First-principles data

Measurements on unstrained LiMgN (alloy, Fm-3m) find a band gap of 3.3 eV. With PBE0@PBE, we obtain for lithium magnesium nitride [Pnma] (biaxially strained by -1.5% in the (100) plane) a calculated direct band gap of 4.089 eV. Calculations on AlBN$_{2}$ [P3m1] (16 GPa) with PBEsol (remark: without LO-TO splitting) yield a highest Γ-point phonon frequency of 1074 1/cm. Calculations on ordered Hf$_{0.5}$Zr$_{0.25}$Ti$_{0.25}$S$_{2}$ [P$\bar{4}$2m] (10 GPa) with MACE-MPA-0 (machine-learned potential) yield a volume of 18.6 Å³/atom. With PBEsol, we obtain for Sc$_{4}$Co$_{7}$Ge$_{6}$ [Im$\bar{3}$m] (-0.8% [111] uniaxial strain) a calculated band-gap energy of 0.00 eV. With GFN1-xTB (tight binding), we obtain for GeSi7 [I-42m] a volume of 22.3 Å³/atom. Calculations on SnSi$_{5}$C$_{6}$ [P3m1] with PBE yield a formation energy per atom of 0.00 eV/atom. With PBEsol+D3(BJ), we obtain for Cd2Zn3O5 [R3m] (remark: doubtful: it includes the strain energy of another functional's geometry) a formation energy per atom of -1.22 eV/atom. When Cd (P63/mmc) is measured, the volume is 21.59 Å³/atom (diffraction). With RPBE, we obtain for hcp Cd [P63/mmc] a volume of 24.3 Å³/atom. Calculations on antiperovskite Co$_{3}$InN (ε = +2% along [111], all other strain components zero) with PBE yield an average nearest-neighbor distance of 2.096 Å, a shortest center-to-vertex distance in the N coordination polyhedron of 1.939 Å and a longest N–neighbour distance in the first coordination sphere of 1.939 Å. Calculations on Ba2SrZr3O9 [Cmmm] with r²SCAN yield a volume of 14.7 Å³/atom. Experiment gives BiAlO3 (perovskite, R3c) a density of 8.201 g/cm³ (from unit-cell volume). Calculations on BiAlO3 [R-3c] with PBEsol yield a density ρ of 8.796 g/cc, an average nearest-neighbor distance of 2.003 Å, a unit-cell parameter a of 5.361 Å, a length of lattice vector c of 12.93 Å and an average of the 3 shortest interatomic distances from the Bi site of 2.373 Å. With r²SCAN, we obtain for a two-dimensional (2D) nanosheet of diarsenic tritelluride (uniaxial strain ε$_{xx}$ = +1.5%, x ∥ shortest lattice vector) (remark: without LO-TO splitting) a highest Γ-point phonon frequency of 210 1/cm. With LDA, we obtain for Ag$_{6}$ZnTl [P4/mmm] (remark: doubtful: it includes the strain energy of another functional's geometry) a formation energy per atom of 0.07 eV/atom. In the lab, unstrained Sb2SeTe2 (alloy, R-3m) shows a band gap of 0.24 eV (300 K, infrared transmission). Calculations on Sb2SeTe2 [C2/m] (+1% biaxial strain in the (001) plane) with HSE03 yield a calculated direct band gap of 0.226 eV. Calculations on HfNb$_{7}$C$_{2}$N$_{6}$ [Pmm2] with PW91 (remark: doubtful: it includes the strain energy of another functional's geometry) yield a formation energy per atom of -1.16 eV/atom. With PBEsol, we obtain for In$_{3}$Ga$_{2}$AlN$_{6}$ [P3m1] (+0.5% [0001] uniaxial strain) a volume of 13.3 Å³/atom. With LDA, we obtain for ordered Al$_{0.75}$In$_{0.25}$N [Pm$\bar{3}$m] (remark: doubtful) a hole effective mass (harmonic mean over directions) of 0.409 m0. Calculations on Ag$_{2}$CuAl [P4/mmm] (16 GPa) with PBE yield a calculated band-gap energy of 0.00 eV. With PBE+D3(BJ), we obtain for Bi$_{4}$AsTe$_{4}$I [C2/m] (biaxially strained by +1% in the (100) plane) a strain energy E$_{s}$ of 1.178 meV per atom and an avg. in-plane stress (+ = tension) of 0.575 GPa. Experimentally, SiC (P63mc) has a volume of 10.34 Å³/atom (diffraction). With r²SCAN, we obtain for 2H-carborundum [P6$_{3}$mc] a volume of 10.3 Å³/atom. With PBE+D3(BJ), we obtain for 2H-niobium(IV) sulfide a density of states within about 0.2 eV of the Fermi energy of 0.865 states/eV per atom. With PBE, we obtain for SrPbF$_{4}$ [R$\bar{3}$m] (biaxially strained by +2% in the (0001) plane) an out-of-plane strain ε$_{⊥}$ for the (0001) orientation of -1.971 %. Calculations on HfNbTi$_{2}$O$_{8}$ [Cmm2] (10 GPa) with LDA yield a maximum local spin moment of 0.000 μB. With PBEsol, we obtain for WC-type niobium(III) nitride (remark: doubtful: it includes the strain energy of another functional's geometry) an E − E(P63/mmc) of -185.6 meV per atom. Calculations on Co2Ag3Cu11 [P3m1] with MACE-MPA-0 (machine-learned potential) (remark: without LO-TO splitting) yield a highest Γ-point phonon frequency of 234 1/cm. Calculations on Ge$_{3}$Sc$_{2}$Se$_{3}$Te$_{3}$ [C2/m] with MACE-MPA-0 (machine-learned potential) yield a volume of 26.1 Å³/atom. With SevenNet-0 (machine-learned potential), we obtain for LiMg14Ga [Amm2] a volume of 22.1 Å³/atom. With PBE, we obtain for TiSi$_{3}$O$_{8}$ [P3m1] (at the lattice parameters of GeSi$_{3}$O$_{8}$) an average nearest-neighbor distance of 1.613 Å and an average of the 4 shortest interatomic distances from the Ti site of 1.763 Å. Calculations on Tl$_{3}$Cu$_{5}$O$_{4}$ [C2] with PBEsol yield a formation energy per atom of -0.45 eV/atom. Calculations on lanthanum oxytelluride [I4/mmm] with MACE-MPA-0 (machine-learned potential) yield a formation energy per atom of -3.15 eV/atom. Measurements on YCu3Te3 (trigonal, P-3) find a density of 6.4 g/cm³ (directly measured, not X-ray). Calculations on YCu$_{3}$Te$_{3}$ [R$\bar{3}$] with PBEsol yield a density ρ of 6.906 g/cc, an average nearest-neighbor distance of 2.624 Å, a unit-cell parameter a of 7.308 Å, a length of lattice vector c of 20.66 Å and an average of the 4 shortest interatomic distances from the Te site of 2.616 Å. Calculations on Rb$_{2}$Pd$_{3}$Se$_{4}$ [Fddd] (+0.5% [010] uniaxial strain) with PBEsol yield a volume of 26.3 Å³/atom.